Crystal, Space group, System, Method, Remark, Result, experiment
MoPd12Sn3, P4/mmm, -, r²SCAN+rVV10, -, DOS within ~0.4 eV of EF 0.413 states/eV per atom; spin polarization near the Fermi level 27.87 %; highest spin moment of any atom 1.105 μB, -
triclinic Sn2TaS4Se2, P1, "neutral Se vacancy (next to 1 Sn and 2 Ta), relative to the pure elements, supercell of 36 atoms", r²SCAN, doubtful: it includes the strain energy of another functional's geometry, defect formation energy 1.65 eV, -
rhombohedral ZnMgAlSbO6, R3, -, DD-r²SCANH, -, calculated bandgap energy 5.47 eV, -
hexagonal Sb2Te, P-3m1, -, SCAN+rVV10, -, DOS within ~0.4 eV of EF 0.232 states/eV per atom, -
Ga2AlAs3, Cc, -, MACE-MPA-0 (machine-learned potential), -, K0 72 GPa, -
monoclinic SnTaSe4, C2/m, -, r²SCAN+D3(BJ), -, mean atomic volume 25.0 A^3/atom, -
orthorhombic AgAu2, Fddd, -, r²SCAN+rVV10, -, DOS within ~0.4 eV of EF 0.283 states/eV per atom, -
wurtzite BP, P6_3mc, "Zn replacing B, on 1 of 36 sublattice sites", HSE06, -, calculated maximum bandgap in the neighbourhood of the Fermi energy 1.316 eV; calculated HOMO-LUMO energy gap ΔEHL 0.000 eV, "undoped BP (phase not stated): band gap = 2.1 eV (indirect, approximate)"
pyrite-type PbO2, Pa-3, "(001) facet, slab thickness = 5.4 Å", PBEsol+D3(BJ), -, ionization energy 7.22 eV, -
orthorhombic Al4AuPdY2, Amm2, "(010) facet, slab thickness = 6.5 Å", HSE06, -, calculated bandgap energy 0.00 eV, -
rhombohedral Fe4Mn, R-3m, "(0001) facet, slab thickness = 8.0 Å", PBEsol, -, magnetization M 1.96 Bohr magnetons per atom, -
triclinic CdAg2SiSeTe3, P1, -, PET-OMAD-S (machine-learned potential), -, mean atomic volume 29.2 A^3/atom, -
rhombohedral AgYbO2, R-3m, "neutral Yb vacancy, relative to the pure elements, supercell of 28 atoms", PBEsol, -, defect formation energy 9.73 eV, -
tetragonal PdZr2Sb3, P-4m2, -, N12, -, DOS within ~0.4 eV of EF 0.564 states/eV per atom, -
tetragonal ZnAcPO, P4/nmm, "Si replacing P, on 1 of 8 sublattice sites", PBEsol, -, substitution energy E_sub 1.73 eV, -
rhombohedral Cu4Ag3, R-3m, "(11-20) facet, slab thickness = 5.5 Å", r²SCAN, -, surface formation energy 1.24 J m-2, -
CaRuGa2, Pnma, "(001) surface, 8.8 Å film", HISS, doubtful: it includes the strain energy of another functional's geometry, surface formation energy 1.33 J m-2, -
trigonal SnPbK2As2, P3m1, -, r²SCAN, -, hole effective mass mh* harmonically averaged over directions 0.380 m_e, -
tetragonal MgGeN2, I-42d, "(110) facet, slab thickness = 8.3 Å", rev-vdW-DF2, -, ionization energy 5.53 eV, -
tetragonal Ni2CaSiAs, I4mm, "neutral Ni vacancy, 25 atoms per supercell", PBEsol, -, DOS within ~0.4 eV of EF 0.595 states/eV per atom, -
Cu4Zn2SiGeSe8, Amm2, -, HSE06, -, median optical excitation energy 5.641 eV, -
monoclinic Cu7Ag2, C2/m, -, r²SCAN, -, DOS within ~0.4 eV of EF 0.287 states/eV per atom, -
trigonal ULi2N2, P-3m1, -, SCAN+rVV10, -, magnetization M 0.40 Bohr magnetons per atom, -
Zn2LaMg2, -, "film with its surfaces parallel to the (100) planes, thickness: approx. 9 Å, indexing: ordered cell, substitution: Sc for outermost La", HISS, -, DOS within ~0.2 eV of EF 0.508 states/eV per atom, -
tetragonal ZnCdMg2Se4, I-42m, -, TM, -, hole effective mass mh* harmonically averaged over directions 0.389 m_e, -
monoclinic In2Au4Sb, P2_1/m, "neutral Au vacancy (7-fold site), 28 atoms per supercell", mBEEF, -, DOS within ~0.4 eV of EF 0.391 states/eV per atom, -
monoclinic Ni4Pd6RuFe, C2/m, -, SevenNet-l3i5 (machine-learned potential), -, VRH shear modulus G 60.98 GPa; aggregate Young's modulus Y (VRH) 163.5 GPa; maximum phonon frequency at Γ (simulation cell) 253.1 cm⁻¹; alloy formation enthalpy from the Cmmm parent compounds FePd3Ni2 and RuPd3Ni2 -3.024 meV per atom; Poisson's ratio (Voigt–Reuss–Hill average) 0.340; polycrystalline longitudinal elastic wave velocity vl 4.925 km/s, -
4H(b)-TaSe2, -, "vanadium replacing Ta (site 2 of 2), dopant: V, 6.25%", r²SCAN+D3(BJ), doubtful, M_tot per cell 5.728 μB, -
trigonal RhYMg, P31m, "Zr replacing Y, on 1 of 9 sublattice sites", PET-OMat-S (machine-learned potential), -, substitution energy E_sub 0.49 eV, -
KRhSe2, P-3m1, -, PET-MAD-S 1.6 (machine-learned potential), -, minimum optical phonon frequency ω_min at the Γ point (imaginary modes negative) 100.2 cm⁻¹, -
orthorhombic Zn4CdS5, Imm2, "(100) facet, slab thickness = 7.7 Å", HSE06, -, calculated bandgap energy 3.34 eV, "Zn4CdS5 (alloy, F-43m): band gap = 3.25 eV (film, 190 nm, optical absorption)"
trigonal Zn4HgMg3Te8, P3m1, "In replacing Zn (site 1 of 4), on 1 of 12 sublattice sites", r²SCAN+D3(BJ)-ATM, -, calculated HOMO-LUMO energy gap ΔEHL 0.000 eV, -